Simulation summary

Q: What does GGA-PBE give for C15 HfW2 (Fd-3m)?
A: The atomic volume is 18.4 Å³ per atom.
As measured, HfW2 (Fd-3m) has a volume of 18.23 Å³/atom (diffraction).

Q: What does GGA-PBEsol give for PdTe2 (P-3m1)?
A: The atomic volume is 23.9 Å³ per atom.
Measurements on it find a volume of 23.90 Å³/atom (113 K, diffraction).

Task: estimate the EAM (force field) result for Ti (No. 191) (uniaxial strain ∥ [1-100]: -0.5%).
Answer: atomic volume 18.1 Å³ per atom
When unstrained Ti (P63/mmc) is measured, the volume is 17.64 Å³/atom (diffraction).

Task: estimate the GGA-PBEsol result for antifluorite Na2Se (Fm-3m).
Answer: atomic volume 26.0 Å³ per atom
Experiment gives it a volume of 26.31 Å³/atom (diffraction).

Q: What does GGA-PBEsol give for delta′-NNb (No. 194) (-1% biaxial strain parallel to (0001))?
A: The atomic volume is 10.3 Å³ per atom.
In experiments on unstrained NNb (P63/mmc), the volume is 10.55 Å³/atom (diffraction).

Task: estimate the GGA-PBE result for rosiaite-type O$_{6}$PbSb$_{2}$.
Answer: atomic volume 15.3 Å³ per atom
When O6PbSb2 (P-31m) is measured, the volume is 14.54 Å³/atom (diffraction).

Task: estimate the optB86b-vdW result for alpha-MoB2 (P6/mmm).
Answer: atomic volume 8.8 Å³ per atom
Measurements on MoB2 (P6/mmm) find a volume of 8.36 Å³/atom (diffraction).

Task: estimate the GGA-PBE result for CMgN$_{2}$ (No. 166).
Answer: atomic volume 11.2 Å³ per atom

Q: What does GGA-PBEsol give for Li2AuSn (F-43m)?
A: The atomic volume is 16.7 Å³ per atom.
As measured, it has a volume of 16.68 Å³/atom (diffraction).

Task: estimate the WC result for FLi (No. 225) (-1% biaxial strain parallel to (111)).
Answer: atomic volume 8.2 Å³ per atom
Experimentally, unstrained FLi (Fm-3m) has a volume of 8.17 Å³/atom (diffraction).

Q: What does r²SCAN give for CdPbO3 (R-3c)?
A: The atomic volume is 14.6 Å³ per atom.

Task: estimate the PET-OMat-S (machine-learned potential) result for α-quartz GeO2 (P3221).
Answer: atomic volume 14.4 Å³ per atom
When GeO2 (P3221) is measured, the volume is 13.53 Å³/atom (diffraction).

Q: What does GGA-PBE give for Co$_{2}$IrTa (No. 123)?
A: The atomic volume is 13.2 Å³ per atom.

Task: estimate the EAM (force field) result for face-centered cubic Pd (under an applied pressure of 15 GPa).
Answer: atomic volume 13.8 Å³ per atom
As measured, Pd (Fm-3m) at ambient pressure has a volume of 14.75 Å³/atom (diffraction).

Task: estimate the rigid-ion Morse (force field) result for alpha-Li$_{2}$O (under an applied pressure of 9 GPa).
Answer: atomic volume 7.8 Å³ per atom
In the lab, Li2O (Fm-3m) at ambient pressure shows a volume of 8.23 Å³/atom (diffraction).

Q: What does r²SCAN give for tetragonal H$_{2}$Ti?
A: The atomic volume is 7.1 Å³ per atom.
In experiments on it, the volume is 7.25 Å³/atom (diffraction).

Q: What does GFN1-xTB (tight binding) give for W (No. 229) (+1% biaxial strain parallel to (111))?
A: The atomic volume is 17.3 Å³ per atom.
Experimentally, unstrained W (Im-3m) has a volume of 15.85 Å³/atom (298 K, diffraction).

Task: estimate the LDA result for BY$_{2}$ (No. 166).
Answer: atomic volume 23.2 Å³ per atom

Task: estimate the r²SCAN result for AlCoHfRh (No. 99).
Answer: atomic volume 14.4 Å³ per atom

Q: What does PBE+SOC give for CsCl-type CdSr?
A: The atomic volume is 32.8 Å³ per atom.
When CdSr (Pm-3m) is measured, the volume is 32.07 Å³/atom (diffraction).

Q: What does r²SCAN give for Ga$_{2}$N$_{4}$ScY (No. 99)?
A: The atomic volume is 11.6 Å³ per atom.

Task: estimate the GGA-PBEsol result for TiAl3-type InPd$_{3}$ (No. 139).
Answer: atomic volume 15.6 Å³ per atom

Q: What does PET-MAD-S 1.6 (machine-learned potential) give for layered lithium cobalt dioxide (at 6 GPa)?
A: The atomic volume is 7.7 Å³ per atom.
Experiment gives LiCoO2 (R-3m) at ambient pressure a volume of 8.04 Å³/atom (298 K, diffraction).

Q: What does GGA-PBE give for rock-salt HfN (Fm-3m)?
A: The atomic volume is 11.7 Å³ per atom.
When HfN (Fm-3m) is measured, the volume is 11.53 Å³/atom (diffraction).

Task: estimate the r²SCAN result for rock-salt ClNa (No. 225) (under an applied pressure of 2 GPa).
Answer: atomic volume 20.5 Å³ per atom
In experiments on ClNa (Fm-3m) at ambient pressure, the volume is 21.99 Å³/atom (293 K, diffraction).

Q: What does GGA-PBEsol give for LaAg (Pm-3m)?
A: The atomic volume is 26.4 Å³ per atom.
Experimentally, it has a volume of 26.58 Å³/atom (diffraction).

Task: estimate the RPBE result for bromellite (BeO).
Answer: atomic volume 7.2 Å³ per atom
Experimentally, it has a volume of 6.90 Å³/atom (diffraction).

Task: estimate the PET-OMAD-S (machine-learned potential) result for SbSr (No. 189).
Answer: atomic volume 36.1 Å³ per atom

Task: estimate the r²SCAN result for AlMo$_{2}$Nb (No. 123).
Answer: atomic volume 16.1 Å³ per atom

Task: estimate the GGA-PBEsol result for delafossite AgInO2 (R-3m).
Answer: atomic volume 14.6 Å³ per atom
When AgInO2 (R-3m) is measured, the volume is 14.63 Å³/atom (diffraction).

Task: estimate the GGA-PBE result for shandite-type Ni3Sn2S2 (R-3m).
Answer: atomic volume 16.8 Å³ per atom
Measurements on it find a volume of 16.25 Å³/atom (diffraction).

Task: estimate the LDA result for As$_{2}$BGa (No. 115).
Answer: atomic volume 17.5 Å³ per atom